[DFT-HSE06] CdCN2 (R-3m), +3% shear strain between [0001] and [11-20]: calculated E_g = 3.6 eV
[DFT-r2SCAN] Fe₂GaTa (Fm3̄m, #225): volumetric mass density = 11.95 g/cm^3, mean NN distance = 2.538 Å, cell length a = 5.862 Å, mean distance between the tantalum site and the 8 closest atoms = 2.538 Å
[r2SCAN+D3(BJ)] AlSe₃Y (R3m, #160) (remark: without LO-TO splitting): highest phonon wavenumber at q = 0 (without LO–TO splitting) = 326 cm⁻¹
[MACE-MPA-0 (machine-learned potential)] AsNbP₃Ta (Cm, #8): volume per atom = 16 Å³ per atom
[PBEsol+D3(BJ)] Cd₃MgTe₇Zn₃ (R3m, #160): average electron effective mass = 0.08 m_e
[optB88-vdW] Al₅GaN₆ (P3m1, #156): calculated E_g = 3.0 eV
[DFT (LDA)] MoSi₂Ti₃ (Cmmm, #65): density of states within about 0.2 eV of the Fermi energy = 0.854 states/eV per atom
[DSH] GaO (Immm, #71): calculated E_g = 3.9 eV
[DFT-PBEsol] AgAu₃Zr₂ (P4/mmm, #123): volumetric mass density = 13.23 g/cm^3, mean NN distance = 2.867 Å, cell length a = 3.239 Å, cell parameter along the c axis = 10.55 Å, mean distance between the silver site and the 12 closest atoms = 2.964 Å
[GW (G0W0@HSE06)] BaSrScNbO6 (Cm), +1% biaxial strain in the (001) plane: calculated E_g^dir = 4.863 eV
[DFT (LDA)] CuIr₂Ti (I4/mmm, #139): formation energy from the elements = -0.5 eV atom⁻¹
[PBEsol+SOC] CNiRh₂Zn (P4/mmm, #123): calculated E_g = 0.0 eV
[DFT-r2SCAN] CaLaNi (I4mm, #107): density of states within about 0.2 eV of the Fermi energy = 1.028 states/eV per atom, isotropically averaged Drude plasma energy = 3.456 eV, intraband plasma energy for polarisation parallel to the basal plane = 3.608 eV, c-axis unscreened plasma energy = 3.130 eV, direction-averaged ρλ = 15.61 10⁻¹⁶ Ω m², ρλ figure of merit for basal-plane transport = 14.45 10⁻¹⁶ Ω m²
[r2SCAN+D3(BJ)-ATM] HfZr2SnO8 (P-42m): average electron effective mass = 1.17 m_e
[DFT-r2SCAN] D022 Pd₃V, (001) biaxial strain, ε = -1%: density of states within about 0.2 eV of the Fermi energy = 0.759 states/eV per atom, mean Fermi speed = 3.552 10⁵ m/s, spin polarization near E_F = 42.43 %, max. atomic spin moment m_s = 1.338 Bohr magnetons, E_strained − E_unstrained = 1.845 meV per atom, mean biaxial stress (tension positive) = -2.102 GPa
[DFT-HSE06] LuTeCl (P4/nmm): formation energy from the elements = -1.8 eV atom⁻¹
[DFT-r2SCAN] AgBaScSeTe₂ (Cmcm, #63): hole effective mass m_h* harmonically averaged over directions = 0.339 m_e, highest Γ-point phonon frequency of the simulation cell = 214.8 cm⁻¹, enthalpy of mixing ΔH_mix from the Cmcm end members BaScAgSe₃ and BaScAgTe₃ = 0.745 meV per atom
[r2SCAN+rVV10] PtS₃TeV (P3m1, #156): net magnetization = 0.2 Bohr magnetons per atom
[mBEEF] zinc-blende SeZn (F4̄3m, #216): calculated E_g^dir = 1.931 eV; vs observed: band gap = 2.8 eV (0 K)
[DFT-HSE06] Cu₂GaTi (Fm3̄m, #225), in the TiCu₂Al lattice: calculated E_g = 0.0 eV
[vdW-DF-cx] 3R-In₂S₄Zn (remark: without LO-TO splitting): highest phonon wavenumber at q = 0 (without LO–TO splitting) = 351 cm⁻¹
[DFT-r2SCAN] FeGe₃La (I4mm, #107): volume per atom = 19 Å³ per atom; vs observed: volume = 19.01 Å³/atom (295 K, diffraction)
[DFT-PBEsol] PtSnTe₄ (Imma, #74) (remark: without LO-TO splitting): highest phonon wavenumber at q = 0 (without LO–TO splitting) = 177 cm⁻¹
[DFT-PBEsol] Ag₄CaP₂ (R3̄m, #166): volume per atom = 18 Å³ per atom